{"formula": "Rb3Ti3O20P5", "sg": "Pca21", "xc": "r²SCAN0", "atomic volume [Å³ per atom]": 14}
{"formula": "Ruddlesden–Popper Sr3Ti2O7", "sg": "I4/mmm", "lab value": "volume 12.92 Å³/atom (diffraction)", "xc": "BEEF-vdW", "atomic volume [Å³ per atom]": 13}
{"formula": "Dy2Ba3P4S16", "sg": "Pbcn", "lab value": "volume 24.72 Å³/atom (293 K, diffraction)", "xc": "DFT (PBE)", "atomic volume [Å³ per atom]": 26}
{"formula": "NaCaB5O6(OH)6·5H2O", "sg": "P-1", "lab value": "volume 8.61 Å³/atom (diffraction)", "xc": "r²SCANh", "atomic volume [Å³ per atom]": 8}
{"formula": "CuBa2TeO6", "sg": "C2/m", "lab value": "CuBa2TeO6 (I4/m): volume 13.50 Å³/atom (diffraction)", "xc": "rVV10", "atomic volume [Å³ per atom]": 15}
{"formula": "Pd3Si", "sg": "Pnma", "xc": "DFT-LDA", "atomic volume [Å³ per atom]": 14}
{"formula": "rock-salt SrTe", "sg": "Fm-3m", "xc": "DFT (r2SCAN)", "atomic volume [Å³ per atom]": 38}
{"formula": "GaTb4SbS9", "sg": "Aea2", "lab value": "volume 21.94 Å³/atom (293 K, diffraction)", "xc": "B3LYP", "atomic volume [Å³ per atom]": 23}